Calculated properties

We ran DFT (PBE) on the neutral O vacancy (V_{O}) in rutile GeO2 (24-atom supercell, Ge-rich conditions) and found that its formation energy E_f is 1.90 eV.
We ran MACE-MPA-0 (machine-learned potential) on ZrGeHf4O12 in I222 and found that its enthalpy of formation is -3.12 eV per atom.
We ran r2SCAN meta-GGA on InGa5P6 in P3m1 and found that its lattice constant a is 3.892 Å and its lattice parameter c is 19.33 Å.
When tetragonal CdMgTe2 in I-42d is calculated with DFT (PBEsol), the V/N is 33.7 Å³/atom.
We ran DFT (PBEsol) on a (11-20)-oriented surface of delafossite InAgO2 (6.6 Å thin film) and found that its calculated smallest direct gap is 0.542 eV. As measured, bulk InAgO2 (3-layer polytype, R-3m) has a smallest direct gap of 3.0 eV (powder, diffuse reflectance).
We ran DFT (PBE) on Si-site Ga (Ga_{Si}) in tetragonal GeSiO4 in I-4 (1 of 5 replaced) and found that its net spin magnetic moment per cell is 1 μ_B and its maximum local spin moment is 0.174 μ_B.
We ran DFT (PBE) on a (100)-oriented surface of orthorhombic SnSi in Pmma (4.3 Å thick hydrogen-passivated film) and found that its centre-to-centre vertical distance between the film's highest and lowest atoms other than hydrogen is 2.354 Å and its closest contact distance among atoms other than hydrogen is 2.359 Å.
When rhombohedral Ge3C in R3m is calculated with DFT (PBEsol), the DOS within ~0.4 eV of E_F is 0.164 states/eV per atom.
When the neutral Si vacancy (V_{Si}) (8-fold site) in C49-TiSi2 (30-atom supercell, Si-rich conditions) is calculated with r2SCAN meta-GGA, the formation energy E_f is 1.27 eV.
When trigonal Ge3Si in P3m1 is calculated with DFT (PBEsol), the calculated energy of the lowest unoccupied state relative to the highest occupied state is 0.047 eV.
When neutral H in an interstitial position (H_{i}) in α-AlLiO2 in R-3m (supercell of 28 atoms) is calculated with PBE+D4, the net spin magnetic moment per cell is 1 μ_B and the maximum local spin moment is 0.850 μ_B.
We ran WC on trigonal SnPdNiAu in P3m1 and found that its calculated band gap is 0.00 eV.